First-principles data

- LiCNS (space group P63mc), O substituting for N, 25% O: DFT-PBEsol lattice constant a 4.160 angstrom, length of lattice vector c 10.64 angstrom, avg. dopant–NN distance 1.217 angstrom, relative change in volume per atom -1.379 %
- Ga2NP (space group R3m): DFT-PBEsol lattice constant a 3.510 angstrom, length of lattice vector c 17.49 angstrom, density 4.924 g/cm³, mean nearest-neighbour distance 2.065 angstrom, minimum distance between any two atoms 1.954 angstrom
- monoclinic BiSbO4 (space group C2/c): DFT-PBE lattice constant a 12.15 angstrom, lattice parameter b 4.959 angstrom, length of lattice vector c 5.631 angstrom, density 7.950 g/cm³, mean nearest-neighbour distance 2.031 angstrom, β (conventional cell) 103.5 ° [experiment: b = 4.878 Å (single crystal, single-crystal XRD, on the paper's own axes)]
- SnNbS4 (space group P3m1), Al substituting for Nb, 1 in 4: rev-vdW-DF2 lattice constant a 3.558 angstrom, length of lattice vector c 11.74 angstrom, average bond length at the dopant site (6 nearest neighbors) 2.453 angstrom, relative change in volume per atom 1.117 %
- ScSi2NbTe8 (space group Cm): DFT-PBEsol lattice constant a 15.79 angstrom, lattice parameter b 3.812 angstrom, length of lattice vector c 10.71 angstrom
- Mg2ZnO3 (space group C2/m), Au_Mg center (site 1 of 2), 1/12 substitution: DFT-PBEsol lattice constant a 9.967 angstrom, lattice parameter b 2.988 angstrom, length of lattice vector c 8.746 angstrom, average bond length at the dopant site (6 nearest neighbors) 2.279 angstrom, relative change in volume per atom 2.941 %
- LuAu2In (space group Fm-3m): DFT-r2SCAN lattice constant a 6.869 angstrom [experiment: a = 6.822 Å (diffraction)]
- FeCoB2 (space group Pmc21): DFT-PBEsol lattice constant a 3.006 angstrom, lattice parameter b 3.903 angstrom, length of lattice vector c 5.191 angstrom, density 7.437 g/cm³, mean nearest-neighbour distance 1.950 angstrom, minimum distance between any two atoms 1.822 angstrom
- fcc Ni, Ir_Ni center, 1/27 substitution: DFT (LDA) lattice constant a 3.444 angstrom, average bond length at the dopant site (12 nearest neighbors) 2.456 angstrom, relative change in volume per atom 1.735 %
- GaAl2P3 (space group P3m1): DFT (LDA) lattice constant a 3.833 angstrom, length of lattice vector c 9.388 angstrom, density 3.011 g/cm³, mean nearest-neighbour distance 2.345 angstrom, minimum distance between any two atoms 2.340 angstrom
- BaFe2S4 (space group P63), Zn_Fe center, 1/8 substitution: DFT-PBEsol (remark: doubtful) lattice constant a 5.982 angstrom, length of lattice vector c 11.04 angstrom, relative change in volume per atom 0.794 %
- Te5Se (space group C2), Sb_Se center, 1/6 substitution: DFT-r2SCAN lattice constant a 13.98 angstrom, lattice parameter b 4.638 angstrom, length of lattice vector c 7.870 angstrom, average bond length at the dopant site (2 nearest neighbors) 2.862 angstrom, relative change in volume per atom -0.938 %
- L10 NiFe (space group P4/mmm): DFT-PBEsol lattice constant a 2.466 angstrom, length of lattice vector c 3.534 angstrom, density 8.848 g/cm³, mean nearest-neighbour distance 2.466 angstrom, minimum distance between any two atoms 2.466 angstrom [experiment: a = 2.533, c = 3.582 Å (tetrataenite, tetraauricupride type, primitive tetragonal cell, Z=1); NiFe (tetrataenite, P4/mmm): density 8.275 g/cm³ (calculated from cell)]
- HfNbCN (space group P-6m2): DFT-PBEsol lattice constant a 3.101 angstrom, length of lattice vector c 10.77 angstrom
- VTa3Si4 (space group Pmm2), W_Ta center (site 2 of 3), x_W = 16.7%: DFT (LDA) lattice constant a 3.094 angstrom, lattice parameter b 7.841 angstrom, length of lattice vector c 4.823 angstrom, average bond length at the dopant site (12 nearest neighbors) 2.762 angstrom, relative change in volume per atom -0.899 %
- NiAgCu2 (space group P21/m): DFT-PBEsol lattice constant a 4.544 angstrom, lattice parameter b 2.639 angstrom, length of lattice vector c 8.493 angstrom, density 9.741 g/cm³, mean nearest-neighbour distance 2.506 angstrom, β (conventional cell) 100.5 °